Computed values

formula & symmetry & system & functional & remark & result & observed \\
\hline
ordered GaP0.125As0.875 & Cm & - & PBE+D3(BJ) & doubtful: the gap is so narrow that the bands may be inverted & hole eff. mass (directional harmonic avg.) 0.050 mₑ & - \\
VNb2CN2 & P-6m2 & - & r2SCAN & - & formation enthalpy -0.95 eV atom⁻¹ & - \\
PtNi3Ge4 & Pmc21 & uniaxial strain ∥ [100]: +3% & LDA & - & near-Fermi-level density of states (DOS, window half-width ≈ 0.4 eV) 0.302 states/eV per atom; longitudinal stress in uniaxial tension (+) or compression (−) 3.364 GPa & - \\
SrFe2HfO6 & R32 & - & SevenNet-0 (machine-learned potential) & - & V/N 11.9 Å³ per atom & - \\
Rb2S & Pnma & - & PBEsol & without LO-TO splitting & top zone-centre optical mode 190 cm^-1 & - \\
ordered Ge0.5Si0.5O2 & Cmmm & using the SnSiO4 cell parameters & PBEsol & - & wavenumber of the lowest-lying optical phonon at the Brillouin zone centre (negative if imaginary) 167.7 cm^-1 & - \\
Ba3HfTi2O9 & Amm2 & - & optB88-vdW & - & CBM effective mass 0.85 mₑ & - \\
α-NaMnO2 & C2/m & - & PET-OMat-S (machine-learned potential) & not the ground state & V/N 11.3 Å³ per atom & volume 10.70 Å³/atom (diffraction) \\
Cu2O & Pn-3m & +4.5% shear strain between [001] and [110] & rigid-ion Morse (force field) & - & E_strain 1.640 meV per atom; shear stress component 0.914 GPa & - \\
ordered AgTa0.5Nb0.5O3 & R3 & biaxially strained by +2.4% in the (11-20) plane, cell otherwise fixed & PBEsol & doubtful & CBM effective mass 0.83 mₑ & - \\
PbGe4Se2Te3 & Cm & - & PET-MAD-S 1.6 (machine-learned potential) & without LO-TO splitting & top zone-centre optical mode 193 cm^-1 & - \\
Hf2Ti2AlN5 & Imm2 & - & LDA & - & near-Fermi-level density of states (DOS, window half-width ≈ 0.2 eV) 0.304 states/eV per atom & - \\
Ni2InSn & Fm-3m & - & optB88-vdW & - & calculated band gap E_g 0.00 eV & - \\
ordered Ta0.5Nb0.5Al3 & Cmmm & (010) biaxial strain, ε = -2.25% & PBEsol & without LO-TO splitting & top zone-centre optical mode 433 cm^-1 & - \\
gold(I) bromide (AuBr) & - & ultrathin sheet, both in-plane lattice constants changed by -1% & PBE0@PBE & - & calculated direct gap E_g,dir 3.758 eV & - \\
wurtzite gallium phosphide & - & (0001) biaxial strain, ε = -1% & GW (G0W0@PBE) & - & calculated band gap E_g 2.06 eV & GaP (P63mc): band gap 2.19 eV (nanostructure, film, 10 K, photoluminescence excitation) \\